DFT results

Mo2 Pt1 Rh1 in P4/mmm, No. 123
functional: DFT (PBEsol)
elastic stiffness c13: 200.7 GPa
elastic stiffness c33: 508.7 GPa
elastic stiffness c44: 206.0 GPa
ν (Hill average): 0.264
longitudinal sound velocity vl (polycrystalline): 6.157 km/s
transverse sound velocity vt of the polycrystalline aggregate: 3.485 km/s

Cu1 In1 Sn2 in P4/mmm, No. 123
functional: DFT (PBEsol)
formation energy: 0.19 eV per atom

Ru2SiP in P4/mmm
functional: SCAN
mean atomic volume: 12.4 Å^3/atom

Au2 Ba1 O4 in I41/a, No. 88
functional: r2SCAN+D3(BJ)-ATM
mean atomic volume: 15.2 Å^3/atom
experimental value: volume 15.14 Å³/atom (diffraction)